Q: What does revPBE give for the (110) face of CdGeP$_2$ chalcopyrite (10.1 Å film)?
A: The valence band maximum below the vacuum level is 5.17 eV.

Q: What does HSE06@PBE give for MgZn3Si4N8 (P1)?
A: The calculated band gap E$_g$ is 4.96 eV.

Q: What does DFT-PBEsol give for zinc-blende SiGe (F-43m)?
A: The volume is 21.4 Å³ per atom.

Q: What does DFT-PBEsol give for the (11$\bar{2}$0) face of CdSnSb$_2$ (R3m) (9.4 Å film)?
A: The electron affinity (EA) is 4.37 eV.

Q: What does DFT-PBE give for the (010) face of CdBiO$_2$Br (P2$_1$/m) (8.4 Å film)?
A: The valence band maximum below the vacuum level is 6.28 eV.

Q: What does PET-OMAD-S (machine-learned potential) give for InGa$_4$AlN$_6$ (P3)?
A: The volume is 11.8 Å³ per atom.

Task: estimate the DFT-PBE result for the (001) face of face-centered cubic Ru (21.0 Å film).
Answer: mean nearest-neighbour (NN) spacing 2.643 Å, vertical distance between the film's topmost and bottommost nuclei 18.87 Å and shortest interatomic contact 2.598 Å

Q: What does SevenNet-0 (machine-learned potential) give for the (100) face of AlB$_2$N$_3$ (I$\bar{4}$m2) (4.1 Å film)?
A: The specific surface energy is 1.86 J m-2.

Task: estimate the DFT-PBEsol result for a Zn-on-In substitution in InGaO$_3$ (R32) (25% Zn).
Answer: net magnetic moment of the simulation cell (spin only) 0.998 Bohr magnetons and largest atomic spin magnetic moment 0.138 Bohr magnetons

Task: estimate the PET-OMat-S (machine-learned potential) result for a Ga-on-Al substitution in Ti$_4$AlC$_2$Sb (P$\bar{6}$m2) (1 in 4).
Answer: substitution energy E$_{sub}$ -0.21 eV

Q: What does GFN1-xTB (tight binding) give for a neutral Se vacancy (site 4 of 4) in TaNbW2Se8 (P-6m2) (36-atom cell)?
A: The DOS near E$_F$ (about ±0.4 eV) is 0.517 states/eV per atom.

Task: estimate the hybrid DFT (HSE06) result for the (110) face of zinc-blende BP (F$\bar{4}$3m) (6.4 Å film).
Answer: valence band maximum below the vacuum level 6.33 eV

Task: estimate the DFT-PBE result for the (010) face of FeCoB$_2$ (Amm2) (8.6 Å film).
Answer: DOS near E$_F$ (about ±0.2 eV) 0.813 states/eV per atom, spin polarisation in the vicinity of the Fermi level -54.13 % and largest atomic spin magnetic moment 2.091 Bohr magnetons

Task: estimate the DFT (LDA) result for the (0001) face of ilmenite-type ZnSnO$_3$ (4.8 Å film) (remark: doubtful: it includes the strain energy of another functional's geometry).
Answer: specific surface energy 0.51 J m-2

Q: What does EAM (force field) give for TiMoFe2 (P4/mmm)?
A: The B$_0$ is 166 GPa.

Q: What does PBE+D3(BJ) give for a freestanding sheet of MoReS$_4$ (Pm) (2 layers)?
A: The work function Φ is 4.38 eV.

Q: What does DFT-PBEsol give for the (11-20) surface of ZnSiAsBi (R3m) (8.3 Å film)?
A: The electron affinity (EA) is 4.42 eV.

Task: estimate the DFT-PBEsol result for a neutral O vacancy (next to 2 Hf and 1 Sn) in SnHf2SiO8 (Immm) (36-atom cell).
Answer: mean outward relaxation of the nearest neighbours around the defect -0.057 Å and greatest distance moved by any host atom 0.477 Å

Q: What does DFT (r2SCAN) give for the (100) face of BiSbSe$_3$ (Pnma) (11.6 Å film)?
A: The valence band maximum below the vacuum level is 5.53 eV.

Q: What does MACE-MPA-0 (machine-learned potential) give for TiW$_4$ (C2/m) (remark: without LO-TO splitting)?
A: The highest Γ-point phonon frequency is 283 1/cm.

Q: What does revPBE give for the (001) surface of rock-salt YSb (Fm-3m) (9.2 Å film)?
A: The DOS near E$_F$ (about ±0.2 eV) is 0.136 states/eV per atom.

Task: estimate the DFT (r2SCAN) result for a freestanding sheet of NbCoTe$_2$ (P2$_1$/c) (2 layers).
Answer: DOS near E$_F$ (about ±0.2 eV) 0.693 states/eV per atom

Task: estimate the DFT-PBEsol result for In$_2$AlPAs$_2$ (Pm).
Answer: density ρ 4.762 g/cc, mean nearest-neighbour (NN) spacing 2.499 Å, cell parameter a 7.198 Å, length of lattice vector b 4.157 Å, c 10.20 Å and β (conventional cell) 90.03 °

Task: estimate the r2SCAN+rVV10 result for HfZrN$_2$ (P4/mmm).
Answer: DOS near E$_F$ (about ±0.4 eV) 0.310 states/eV per atom and formation energy referenced to the Fm$\bar{3}$m phases of HfN and ZrN 4.373 meV atom⁻¹

Q: What does SevenNet-l3i5 (machine-learned potential) give for a neutral Te antisite on the Se site in a sheet of InGaSeTe (36-atom cell, from the pure elements)?
A: The formation energy is 0.35 eV.

Q: What does DFT (LDA) give for monoclinic GeAs (C2/m)?
A: The calculated band gap E$_g$ is 0.20 eV.
As measured, GeAs (C2/m) has a band gap of 0.8 eV (monoclinic layered, single crystal, 77 K, scanning tunnelling spectroscopy).

Q: What does DFT (LDA) give for Ti$_8$C$_5$ (R$\bar{3}$m) (remark: doubtful: the average over energy may be far from the value at the Fermi level itself, and can even change the other way)?
A: The DOS near E$_F$ (about ±0.4 eV) is 0.517 states/eV per atom.

Task: estimate the DFT-PBEsol result for the (100) surface of Hf4AgCu (C2/m) (5.7 Å film).
Answer: work function Φ 3.94 eV

Task: estimate the DFT (r2SCAN) result for Mg2BiSb3O12 (Cmm2).
Answer: harmonic average of the effective mass of holes over crystal directions 1.576 m₀, Hill-averaged shear modulus G$_H$ 96.33 GPa, polycrystalline Young's modulus (Hill) 244.0 GPa, formation energy referenced to the P42/mnm phases of MgBi$_2$O$_6$ and MgSb$_2$O$_6$ 3.939 meV atom⁻¹, Voigt-Reuss-Hill Poisson ratio ν$_{VRH}$ 0.266 and isotropic aggregate V$_P$ 6.826 km s⁻¹

Task: estimate the DFT-PBEsol result for the (001) face of Co (Fd$\bar{3}$m) (5.9 Å film).
Answer: mean nearest-neighbour (NN) spacing 2.272 Å, vertical distance between the film's topmost and bottommost nuclei 4.755 Å and shortest interatomic contact 2.146 Å

Q: What does DFT (r2SCAN) give for the (110) face of MoNiSi (F$\bar{4}$3m) (7.9 Å film)?
A: The DOS near E$_F$ (about ±0.2 eV) is 0.815 states/eV per atom, the spin polarisation in the vicinity of the Fermi level is 61.43 % and the largest atomic spin magnetic moment is 1.101 Bohr magnetons.

Task: estimate the DFT (LDA) result for AgIn (C2/m).
Answer: DOS near E$_F$ (about ±0.2 eV) 0.334 states/eV per atom and mean magnitude of the group velocity on the Fermi surface 11.79 10⁵ m/s